Simulation summary

With DFT-PBEsol, we obtain for Ga₄AlAs₃N₂ (C2, #5) a calculated Eg (direct) of 0.579 eV.
With r²SCAN-L, we obtain for CuTaO₃ (C2/m, #12) a calculated Eg (direct) of 1.731 eV. Experiment gives CuTaO3 (R-3c) a band gap of 2.23 eV (powder, diffuse reflectance).